Within DFT-PBEsol, Pt [Fm-3m] (at 1.5 GPa) is found to have a volume of 14.9 Å³/atom. Experimentally, Pt (Fm-3m) at ambient pressure has a volume of 15.08 Å³/atom (diffraction).